## In₂CS [R3m, rhombohedral]
PBE0 results
theoretical E_gap: 0.88 eV

## ordered Sn₀.₅Si₀.₅SSe [P1, triclinic]
revPBE results
remark: doubtful: it includes the strain energy of another functional's geometry
energy relative to the composition-weighted average of SiSSe and SnSSe in their P1 forms: -20.95 meV/atom

## ordered NaAl₀.₅In₀.₅Si₂O₆ [C2, monoclinic], Li_Na (site 2 of 2), site fraction 1/4
PET-OMat-S+D3(BJ) (machine-learned potential) results
substitutional energy: -0.07 eV

## rutile HfO₂ [P4₂/mnm, tetragonal]
DFT (PBEsol) results
cell parameter a: 4.811 Å
c lattice constant: 3.198 Å

## Ga₂NP [R3m, rhombohedral], S_P, site fraction 1/7
PET-MAD-S 1.6 (machine-learned potential) results
substitutional energy: -0.92 eV

## InTiAs2 [P3m1]
DFT (PBE) results
cell parameter a: 4.217 Å
c lattice constant: 7.026 Å
mass density: 4.797 g/cm^3
mean NN distance: 2.549 Å
minimum interatomic distance: 2.492 Å

## Al, (110) slab, about 7 Å thick, with indium in place of the outermost aluminum
r2SCAN meta-GGA results
DOS near EF (about ±0.2 eV): 0.480 states/eV per atom

## (001)-oriented Ni₃Al₄ surface [C2/m, monoclinic], slab thickness = 9.0 Å
RPBE results
remark: doubtful: it includes the strain energy of another functional's geometry
surface energy σ: 1.42 J/m2

## (110)-oriented RePtS₂Te₂ surface [Imm2, orthorhombic], slab thickness = 15.3 Å
DFT (PBE) results
work function Φ: 4.98 eV

## (010)-oriented ordered In₀.₅Ga₀.₅N surface [Pmc2₁, orthorhombic], slab thickness = 11.8 Å
DFT (PBE) results
mean NN distance: 2.003 Å
height difference between the highest and lowest nuclei in the film: 9.689 Å
minimum interatomic distance: 1.955 Å

## Co₂AlPb₂ [P3̄m1, trigonal]
DFT-LDA results
theoretical E_gap: 0.00 eV

## (001)-oriented α-cristobalite SiO₂ surface, slab thickness = 8.8 Å
DFT (PBEsol) results
theoretical E_gap: 3.67 eV
observed: bulk SiO2 (phase not stated): band gap 9.0 eV (300 K)

## (112̄0)-oriented SrAl₂Si₂ surface [P3̄m1, trigonal], slab thickness = 8.4 Å
DFT (PBEsol) results
electron affinity (EA): 3.30 eV

## β-Ga2O3 [C2/m], Hg substituting for Ga (4-fold site), 8.33% Hg
DFT (PBEsol) results
cell parameter a: 12.23 Å
b: 3.090 Å
c lattice constant: 5.980 Å
mean dopant–neighbour distance over the 4 closest atoms: 2.130 Å
change in average atomic volume: 3.288 %

## (010)-oriented Ta₂O₅ surface [Cmmm, orthorhombic], slab thickness = 13.0 Å
HSE06@PBE results
VBM depth below vacuum: 6.82 eV

## ZnV₂O₆ [C2, monoclinic], Hᵢ×, supercell size: 36 atoms, reference: pure elements
DFT (PBE) results
formation enthalpy: -0.14 eV

## TiRuO4 [Cmmm], (100) surface, 12.9 Å film
DFT (PBEsol) results
DOS near EF (about ±0.2 eV): 0.676 states/eV per atom

## α-MoGe₂
PET-OMat-S (machine-learned potential) results
E_form: -0.10 eV/atom

## cubic perovskite BaZrO₃, Fe_Zr, 25% Fe doping
PBE0 results
theoretical occupied-unoccupied gap: 0.000 eV
total spin magnetic moment of the cell: 4 μB
maximum local spin moment: 3.893 μB

## (111)-oriented fluorite-type CoSi₂ surface [Fm3̄m, cubic], slab thickness = 6.1 Å
PW91 results
DOS near EF (about ±0.2 eV): 0.562 states/eV per atom

## Sn₂GeSb₆S₃Te₉ [Cm, monoclinic]
optB88-vdW results
remark: doubtful: it includes the strain energy of another functional's geometry
E_form: -0.22 eV/atom

## InAlAsSb [R3m], (11-20) surface, 8.8 Å film
DFT-LDA results
VBM depth below vacuum: 5.13 eV

## ordered Mg₀.₂₅Cd₀.₇₅S₀.₅Te₀.₅ [R3m, rhombohedral]
PET-OMAD-S (machine-learned potential) results
E_form: -0.60 eV/atom

## (100)-oriented ZrGeO₄ surface [I4̄m2, tetragonal], slab thickness = 7.7 Å
rigid-ion Morse (force field) results
surface energy σ: 1.78 J/m2

## NaLiBa6N2 [P-6m2]
DFT (PBEsol) results
DOS near EF (about ±0.4 eV): 0.795 states/eV per atom

## Li₁₅Si₄ [I4̄3d, cubic], Va_Si×, periodic cell with 38 atoms
DFT (PBE) results
DOS near EF (about ±0.4 eV): 0.194 states/eV per atom

## Si₂CGe [P3m1, trigonal]
PW91 results
theoretical E_gap: 0.00 eV

## Au2AgSn [P-6m2], (11-20) surface, 6.2 Å film
PBEsol+D3(BJ) results
work function Φ: 4.42 eV

## Cu [Fm3̄m, cubic]
PW91 results
νH: 0.342
isotropic aggregate VP: 4.999 km s⁻¹
polycrystalline shear wave velocity: 2.451 km s⁻¹
Debye temperature derived from elastic moduli: 360.2 K
observed: Poisson's ratio 0.35 (annealed), longitudinal speed of sound 4700 m/s, or 4.7 km/s (typical value), transverse speed of sound 2325 m/s (fcc), Debye temperature 340 K (approximate)

## ferroelectric orthorhombic ZrO₂
DFT (PBEsol) results
theoretical minimum direct energy gap: 3.914 eV
observed: ZrO2 (monoclinic, P21/c): smallest direct gap 5.3 eV (electron energy loss spectroscopy)

## Si₆CN₇ [P3̄, trigonal], far configuration
PBEsol+D3 results
remark: doubtful: the moment doesn't fit the electron count, so bands are partly filled on this k-mesh
total spin magnetic moment of the cell: 1.389 μB
maximum local spin moment: 0.463 μB

## infinite-layer CaCuO₂
DFT (PBE) results
cell parameter a: 3.876 Å
c lattice constant: 3.201 Å
observed: a = 3.85, c = 3.16 Å (tetragonal)